Computed values

At the GGA-PBE level, an In(Si) center (site 5 of 5) in ordered Ge0.125Si0.875 [C2/m, monoclinic] (7.14% In substitution) shows a lattice constant a of 15.66 Å, a lattice constant b of 7.844 Å, a lattice constant c of 5.616 Å, a mean distance from the doped site to its 4 nearest neighbours of 2.577 Å and a change in volume per atom of 3.720 %.
According to GGA-PBE, Th2S3-type O3Ti2 [Pnma, orthorhombic] has a lattice constant a of 7.878 Å, a lattice constant b of 2.853 Å, a lattice constant c of 8.194 Å, a density of 5.184 g/cm³, a mean distance to the nearest neighbour of 2.053 Å and a shortest distance between two atoms of 2.001 Å. Measurements on O3Ti2 (Pnma) find a = 7.824, b = 2.85, c = 8.121 Å (powder, synchrotron X-ray diffraction, on the paper's own axes). Measurements on O3Ti2 (corundum, R-3c) find a density of 4.49 g/cm³.
At the PBE+D3(BJ) level, Nb substituting for Ti in TiSnTe4 [P3m1] (1 in 4) shows a lattice constant a of 3.892 Å, a lattice constant c of 13.01 Å, a mean distance from the doped site to its 6 nearest neighbours of 2.822 Å and a change in volume per atom of -0.152 %.
At the GGA-PBEsol level, Cd substituting for Al in B2 RuAl [Pm-3m] (1 in 16) shows a lattice constant a of 2.990 Å, a mean distance from the doped site to its 8 nearest neighbours of 2.640 Å and a change in volume per atom of 1.405 %.
At the PBE+D3(BJ) level, a Sb(Mo) center in MoSSe [P-3m1, trigonal] (at a (0001) biaxial strain of -3% (ordered structure's axes), site fraction 1/8) shows a lattice constant a of 3.115 Å, a lattice constant c of 12.78 Å, a mean distance from the doped site to its 6 nearest neighbours of 2.644 Å and a change in volume per atom of 1.670 %.
According to GGA-PBE, a Pb(Ag) center in chalcopyrite AgGaSe2 (1 of 8 replaced) has a lattice constant a of 6.127 Å, a lattice constant c of 11.37 Å, a mean distance from the doped site to its 4 nearest neighbours of 2.939 Å and a change in volume per atom of 3.686 %.
According to PBE+D3(BJ), TaWSe4 [P-6m2] (under +0.5% of biaxial strain in the (0001) plane) has a lattice constant a of 3.380 Å and a lattice constant c of 12.51 Å.
According to GGA-PBE, HfReS2Te2 [Imm2, orthorhombic] has a lattice constant a of 6.893 Å, a lattice constant b of 8.157 Å, a lattice constant c of 10.70 Å, a density of 7.554 g/cm³, a mean distance to the nearest neighbour of 2.547 Å and a shortest distance between two atoms of 2.396 Å.
According to GGA-PBE, Pb2HfTiO6 [Amm2] has a lattice constant a of 8.006 Å, a lattice constant b of 5.811 Å and a lattice constant c of 5.982 Å.
At the GGA-PBEsol level, a K(Sr) center in SrTl [P4/mmm, tetragonal] (+2.4% biaxial strain in the (001) plane, 1/16 doping) shows a lattice constant a of 4.121 Å, a lattice constant c of 3.905 Å, a mean distance from the doped site to its 14 nearest neighbours of 3.758 Å and a change in volume per atom of 0.318 %.
At the GGA-PBEsol level, Mg substituting for Al (site 3 of 5) in InAl5N6 [P3m1] (1 in 20) shows a lattice constant a of 3.180 Å, a lattice constant c of 15.54 Å, a mean distance from the doped site to its 4 nearest neighbours of 2.040 Å and a change in volume per atom of 0.867 %.
At the r2SCAN+D3(BJ) level, PtSTe [P-3m1, trigonal] shows a lattice constant a of 3.818 Å and a lattice constant c of 9.922 Å.
According to GGA-PBEsol, GeSi2C2Sn [Imm2] has a lattice constant a of 3.117 Å, a lattice constant b of 11.40 Å, a lattice constant c of 4.981 Å, a density of 5.096 g/cm³, a mean distance to the nearest neighbour of 2.044 Å and a shortest distance between two atoms of 1.863 Å.
According to r²SCAN, a Sc(Zr) center in ReSiZr [P31m, trigonal] (1 of 9 replaced) has a lattice constant a of 6.969 Å, a lattice constant c of 3.420 Å, a mean distance from the doped site to its 11 nearest neighbours of 2.865 Å and a change in volume per atom of -0.142 %.
According to GGA-PBEsol, CTaV [P3m1, trigonal] has a lattice constant a of 3.001 Å, a lattice constant c of 4.703 Å, a density of 11.04 g/cm³, a mean distance to the nearest neighbour of 2.082 Å and a shortest distance between two atoms of 2.042 Å.
At the GGA-PBE level, a (0001)-oriented film of Si2Ta (approximately 11 Å thick) shows a lattice constant a of 4.807 Å, a lattice constant b of 8.326 Å, a mean distance to the nearest neighbour of 2.594 Å and a height between the outermost atoms of 8.995 Å.
At the GGA-PBE level, a Fe(Pt) center in Cu2Pt [P-3m1, trigonal] (1 of 9 replaced) shows a lattice constant a of 2.683 Å, a lattice constant c of 6.400 Å, a mean distance from the doped site to its 12 nearest neighbours of 2.661 Å and a change in volume per atom of -1.023 %.
At the GGA-PBEsol level, B substituting for Si in Mg2TiSiO6 [R3] (1 in 4) shows a lattice constant a of 4.943 Å, a lattice constant c of 13.42 Å, a mean distance from the doped site to its 6 nearest neighbours of 2.133 Å and a change in volume per atom of 1.929 %.
At the DFT-LDA level, a Bi(Te) center in PbTe [Fm-3m, cubic] (1 of 16 replaced) shows a lattice constant a of 6.372 Å, a mean distance from the doped site to its 6 nearest neighbours of 3.160 Å and a change in volume per atom of -0.482 %.
According to DFT-LDA, Al3As7Ga4 [Cm, monoclinic] has a lattice constant a of 13.21 Å, a lattice constant b of 3.989 Å and a lattice constant c of 11.94 Å.
According to GGA-PBEsol, Sc3In2N5 [C2/m] has a lattice constant a of 10.65 Å, a lattice constant b of 3.222 Å and a lattice constant c of 7.834 Å.
At the r²SCAN level, a Li(Pt) center (site 2 of 3) in AgAu2Pt3 [C2, monoclinic] (8.33% Li substitution) shows a lattice constant a of 4.920 Å, a lattice constant b of 8.560 Å, a lattice constant c of 4.874 Å, a mean distance from the doped site to its 12 nearest neighbours of 2.813 Å and a change in volume per atom of -0.638 %.
According to GGA-PBEsol, B substituting for C (site 3 of 3) in Si4C3Ge [Pm] (8.33% B) has a lattice constant a of 5.460 Å, a lattice constant b of 3.175 Å, a lattice constant c of 5.804 Å, a mean distance from the doped site to its 4 nearest neighbours of 1.959 Å and a change in volume per atom of 0.898 %.
According to r²SCAN, a Cu(Cd) center in ordered Zn0.5Cd0.5Ge0.5Si0.5O3 [R3, rhombohedral] (1 of 4 replaced) has a lattice constant a of 4.931 Å, a lattice constant c of 14.27 Å, a mean distance from the doped site to its 6 nearest neighbours of 2.211 Å and a change in volume per atom of -1.953 %.
At the GGA-PBE level, a F(O) center (next to 4 Li and 2 Ti) in LiO2Ti [P4/mmm, tetragonal] (1 of 16 replaced) shows a lattice constant a of 2.965 Å, a lattice constant c of 4.031 Å, a mean distance from the doped site to its 6 nearest neighbours of 2.177 Å and a change in volume per atom of 0.985 %.
At the r2SCAN+D3(BJ) level, MoSTe [R3m, rhombohedral] shows a lattice constant a of 3.350 Å, a lattice constant c of 19.52 Å, a density of 6.711 g/cm³, a mean distance to the nearest neighbour of 2.519 Å and a mean spacing of the layers of 6.507 Å.
At the DFT-LDA level, P substituting for N (site 5 of 6) in InGaN2 [P3m1] (1 in 18) shows a lattice constant a of 3.349 Å, a lattice constant c of 16.58 Å, a mean distance from the doped site to its 4 nearest neighbours of 2.330 Å and a change in volume per atom of 3.270 %.
At the GGA-PBEsol level, Mg2MoO6Ta [R3, rhombohedral] (remark: not the ground state) shows a lattice constant a of 5.202 Å and a lattice constant c of 14.03 Å.
According to GGA-PBEsol, C4HfNbTaV [R3m, rhombohedral] has a lattice constant a of 3.125 Å, a lattice constant c of 30.41 Å, a density of 10.68 g/cm³, a mean distance to the nearest neighbour of 2.187 Å and a mean distance from Hf to its 6 nearest neighbours of 2.260 Å.
At the GGA-PBEsol level, ilmenite-type LiAsO3 [R-3] shows a lattice constant a of 4.846 Å and a lattice constant c of 14.22 Å. When LiAsO3 (R-3) is measured, a = 4.808, c = 14.21 Å (diffraction).
At the r²SCAN level, Pt2Mo-type Ni2V [Immm, orthorhombic] shows a lattice constant a of 2.503 Å, a lattice constant b of 3.531 Å, a lattice constant c of 7.537 Å, a density of 8.394 g/cm³, a mean distance to the nearest neighbour of 2.494 Å and a shortest distance between two atoms of 2.491 Å. As measured, it has a = 2.559, b = 3.549, c = 7.641 Å (diffraction, on the paper's own axes).
At the GGA-PBEsol level, a N(O) center (site 3 of 3) in GeO6Pb2Zr [I4mm, tetragonal] (8.33% N substitution) shows a lattice constant a of 5.608 Å, a lattice constant c of 8.099 Å, a mean distance from the doped site to its 2 nearest neighbours of 2.066 Å and a change in volume per atom of 0.814 %.